DFT results

We ran rSCAN on zinc bismuth bromide (Zn₂BiBr) (space group R3̄m) and found that its theoretical band gap is 0.00 eV.
We ran DFT (PBE) on NaScPd6O8 (space group Pm-3) and found that its formation energy is -1.02 eV/atom.
We ran Stillinger-Weber (force field) on Cd₂Hg₂S₃Se (space group P3m1) and found that its shear modulus (Hill average) is 29.71 GPa, its Young's modulus (Hill average) is 76.84 GPa, its elastic constant C11 is 104.5 GPa, its elastic constant C12 is 43.18 GPa, its elastic constant C13 is 38.60 GPa and its elastic constant C33 is 107.7 GPa.
We ran GLLB-SC on Ga7BAs8 (space group Pm) and found that its theoretical smallest direct gap is 0.840 eV.
We ran LDA (VWN) on HfZr (space group Cmmm) and found that its density of states within about 0.2 eV of the Fermi level is 1.659 states/eV per atom.
When cubic BSb is calculated with DFT (PBE), the mean electron effective mass is 0.32 m_e.
We ran MEAM (force field) on SiC (space group Pmm2) (ε_biax = -1.2% in the (010) plane) and found that its energy relative to the unstrained cell is 4.456 meV/atom and its mean in-plane stress, positive in tension is -5.783 GPa.
We ran HSE06@PBE on Li8ZrO6 (space group R-3) and found that its theoretical smallest direct gap is 7.234 eV.
We ran DFT (PBE) on a sheet of Hf6S10TeSe (+1% biaxial strain in its plane) and found that its energy relative to the unstrained cell is 1.890 meV/atom and its mean in-plane stress, positive in tension is 0.870 N/m.
When Sr2ZrPbO6 (space group Fm-3m) is calculated with DFT (PBEsol), the formation energy is -2.55 eV/atom.
We ran DFT (PBEsol) on hexagonal WO3 (space group P6/mmm) (at 6 GPa) and found that its volume is 14.6 Å³/atom. Measurements on WO3 (P6/mmm) at ambient pressure find a volume of 14.99 Å³/atom (diffraction).
When the Ru-Rh compound Ru₁₁Rh (space group Amm2) (ε_biax = -2.4% in the (010) plane) is calculated with GFN1-xTB (tight binding), the volume is 13.6 Å³/atom.